Simulation summary

Crystal & Space group & System & Functional & Theoretical band gap [eV] & experiment \\
\hline
LuSbO$_{4}$ & #141 & - & DD-PBE0 & 4.79 & - \\
LuRu2BP & Cmcm & - & HISS & 0.00 & - \\
rock-salt SnTe & - & uniaxial ε_[111] = +1.5%, ε$_{⊥}$ = 0 & HSE06 & 0.24 & unstrained SnTe (NaCl type, Fm-3m): band gap = 0.18 eV (300 K) \\
palladium telluride (PdTe) & #225 & - & HSEsol & 0.00 & PdTe (P63/mmc): band gap = 0 eV (a metal, no gap) \\
BiNaO₆Sc₂ & R3 & - & DD-r2SCANH & 3.68 & - \\
Au$_{8}$Mg$_{3}$ intermetallic & #12 & - & optB86b-vdW & 0.00 & - \\
gallium sulfide (GaS) & #166 & - & HSE06+D3 & 2.59 & GaS (3-layer polytype, R-3m): band gap = 2.55 eV (film, room-temperature photoluminescence) \\
HfLaNO$_{2}$ & #51 & - & PBEsol & 1.27 & HfLaNO2 (Pnma): band gap = 3.35 eV \\
M-Nb$_{2}$O$_{5}$ & - & +1% [110] uniaxial strain & HSE06 & 3.16 & unstrained Nb2O5 (amorphous): band gap = 3.4 eV \\
magnesium mercury zinc telluride (MgHgZn$_{2}$Te$_{4}$) & #38 & +1% biaxial strain parallel to (010) & HSE06 & 1.31 & - \\
SrCaPd$_{8}$Sn$_{4}$ intermetallic & #97 & - & r2SCAN & 0.00 & - \\
lead indium oxide (PbIn$_{2}$O$_{4}$) & #227 & - & HSEsol & 3.05 & - \\
stannite SnCdCu$_{2}$Se$_{4}$ & - & - & B1WC & 0.52 & band gap = 0.9 eV \\
CrSI & #59 & - & HSE12 & 1.74 & - \\
potassium nickel gallium fluoride (KNiGaF$_{6}$) & #149 & spin spiral with a rotation angle of 120° & HSE06 & 6.65 & - \\
Nb$_{3}$VAu$_{2}$ intermetallic & #1 & - & HISS & 0.00 & - \\
cesium potassium sodium telluride (CsKNa$_{2}$Te$_{2}$) & #99 & - & HSE06 & 2.67 & - \\
hafnium titanium oxide (HfTi$_{3}$O$_{8}$) & #8 & +2% biaxial strain parallel to (100) & PBE0 & 4.38 & - \\
RbAsH$_{4}$ & #5 & - & HSE06 & 2.67 & - \\
Mg$_{2}$Ni$_{2}$Al intermetallic & #71 & shear strain of +6.75% between the [001] and [100] directions & LDA & 0.00 & - \\
TiMoRu$_{2}$ intermetallic & #123 & -1.6% biaxial strain parallel to (100) & LDA & 0.00 & - \\
manganese cobalt boride (Mn$_{2}$Co$_{21}$B$_{6}$) & #225 & - & PBEsol & 0.00 & - \\
platinum palladium vanadium silicide (PtPdV$_{6}$Si$_{4}$) & #6 & -1% [010] uniaxial strain & r2SCAN & 0.00 & - \\
Zr$_{5}$C$_{4}$O & #71 & - & LDA & 0.00 & - \\